We ran r²SCAN on a neutral Ca vacancy in orthorhombic Ag2 Bi2 Ca1 (space group Cmcm, No. 63) and found that its change in net magnetic moment per vacancy is 0.00 μ_B.

When orthorhombic Al3 Cu2 Sr1 (space group Cmcm, No. 63) is calculated with r²SCAN, the atomic volume is 18.3 Å3/atom.

When monoclinic Ca2 Cu1 Ga3 (space group Cm, No. 8) is calculated with r²SCAN, the magnetization M is 0.00 μB/atom.

When trigonal N1 Ni25 Si9 (space group P3, No. 143) (non-spin-polarized) is calculated with r²SCAN, the atomic volume is 10.6 Å3/atom.

When B4 Ce1 (P4/mbm) is measured, the volume is 10.64 Å³/atom (diffraction). We ran GGA-PBEsol on tetragonal B4 Ce1 (space group P4/mbm, No. 127) and found that its atomic volume is 10.3 Å3/atom.

When the orthorhombic B4 Nb1 W2 (112) surface (space group Immm, No. 71) (slab: large) is calculated with RPBE, the DFT (RPBE) adsorption energy for O* is -0.88 eV.

When orthorhombic N3 Sc1 Y2 (space group Immm, No. 71) is calculated with HSE06, the calculated band gap is 1.03 eV.

We ran r²SCAN on tetragonal Rh7 Ta1 (space group P4/mmm, No. 123) (remark: the magnetic order is undecided) and found that its magnetization M is 0.12 μB/atom.

We ran QSGW on orthorhombic As1 S3 Sb1 (space group Pnma, No. 62) and found that its smallest direct gap from quasiparticle self-consistent GW is 2.00 eV.

We ran r2SCAN+U+rVV10 on the (110) surface plane of tapiolite-(Mn) (MnTa₂O₆) and found that its electron affinity (semilocal DFT) is 4.45 eV and its semilocal ionisation potential IP = E_vac − EV is 6.70 eV.

We ran r²SCAN on rhombohedral C1 Hg1 Th2 (space group R3m, No. 160) and found that its compression modulus is 83 GPa.

We ran r²SCAN on the tetragonal Fe3 Pd8 (001) surface (space group I4/mmm, No. 139) (slab: large) and found that its energy of adsorption of CO (r²SCAN meta-GGA) is -1.219 eV.

We ran r²SCAN on tetragonal Ba2 Hf1 O4 (space group I4/mmm, No. 139) and found that its atomic volume is 16.7 Å3/atom.

We ran r²SCAN on Mg7Au2In (space group I4/mmm) and found that its atomic volume is 21.7 Å3/atom.

We ran r²SCAN on tetragonal Co1 Zr4 (space group I4/mmm, No. 139) and found that its E_f is -0.09 eV/atom.

When the chalcopyrite BeSiAs₂ (110) surface is calculated with the study of adsorption in HSE06 (starting from r2SCAN's structures), the ΔE_O* (HSE06) is 0.07 eV, the ΔE_S* (HSE06) is -0.18 eV and the E_ads(O) − E_ads(S) (HSE06) is 0.24 eV.